First-principles data

orthorhombic Pb₂CdFeO₄ in Pmmm was studied in PBEsol, where its mass density equals 9.010 g/cm^3, its mean nearest-neighbor separation equals 2.105 Å, its lattice constant a equals 3.467 Å, its b-axis lattice constant equals 4.111 Å, its c equals 8.362 Å and its average distance from the Cd site to its 4 nearest neighbors equals 2.201 Å.
orthorhombic ordered SnS₀.₁₂₅Te₀.₈₇₅ in Pmmm was studied in PET-OMAD-S (machine-learned potential), where its mean atomic volume equals 30 Å^3/atom.
Within PET-OMat-S (machine-learned potential), tetragonal PbSrTi₂O₆ in P4mm (-3% strain applied along the [110] axis) (remark: doubtful: it relaxed to a cell whose proportions differ from the given one's by over 8%) is found to have a mean atomic volume of 13 Å^3/atom.
C54 titanium disilicide was studied in PBEsol, where its longest Ti bond length in the first coordination shell equals 2.751 Å.
Within rev-vdW-DF2, orthorhombic MgCuSn₂H₆ in Amm2 is found to have a formation energy from the elements of 0.3 eV/atom.
Within TPSS, hexagonal MoTaTe₄ in P-6m2 (remark: doubtful: it includes the strain energy of another functional's geometry) is found to have a formation energy from the elements of -0.3 eV/atom.
Within PBE+D3(BJ), orthorhombic boron orthophosphate (BPO₄) in I222 (+3% strain applied along the [100] axis) is found to have a hole conductivity effective mass (directional harmonic mean) of 3.323 m₀, an energy difference ΔE with respect to the unstrained lattice of 12.62 meV atom⁻¹ and a tension-positive uniaxial stress of 12.68 GPa.
hausmannite (manganomanganic oxide) (-1% isotropic strain within the (100) plane) was studied in PBEsol (remark: not the ground state), where its mean atomic volume equals 11 Å^3/atom. Experiment gives unstrained Mn3O4 (I41/amd) a volume of 11.21 Å³/atom (diffraction).
Within PBEsol, tetragonal CeNi₂Ge₂ in I4/mmm is found to have a lattice constant a of 4.082 Å, a c of 9.653 Å, a mass density of 8.318 g/cm^3 and a mean nearest-neighbor separation of 2.506 Å. Measurements on it find a = 4.15, c = 9.854 Å (polycrystal, 295 K, X-ray powder diffraction).
Within PBE+U, Li4Mn3NiO8 in C2/m is found to have a lattice constant a of 10.13 Å, a b-axis lattice constant of 5.989 Å, a c of 6.003 Å and a β (conventional cell) of 125.8 °.
Within SevenNet-l3i5 (machine-learned potential), monoclinic PbSi₅Ge₆ in C2 is found to have a lowest zone-centre optic mode frequency (negative when imaginary) of 65.29 cm⁻¹.
CsCl-type MnRh was studied in PBEsol, where its θD from elastic constants equals 438.0 K.
hexagonal Ta₂W₃CN₄ in P-6m2 (-1% isotropic strain within the (11-20) plane) was studied in r2SCAN, where its lattice constant a equals 2.902 Å, its c equals 14.24 Å, its mass density equals 15.56 g/cm^3, its mean nearest-neighbor separation equals 2.171 Å, its smallest first-neighbour distance of tantalum equals 2.199 Å and its longest Ta bond length in the first coordination shell equals 2.291 Å.
TaWN2 in P-6m2 was studied in revTPSS, where its DOS near EF (about ±0.2 eV) equals 0.411 states/eV per atom and its mean carrier speed at the Fermi energy equals 5.499 10⁵ m/s.
tetragonal perovskite strontium tin oxide (2.5 GPa) was studied in r2SCAN, where its mean atomic volume equals 13 Å^3/atom. In experiments on SrSnO3 (Pnma) at ambient pressure, the volume is 13.13 Å³/atom (diffraction).
monoclinic WTeMo₂O₁₂ in Cm was studied in HSE06@PBE, where its computed lowest direct band-gap energy E_dir equals 2.360 eV.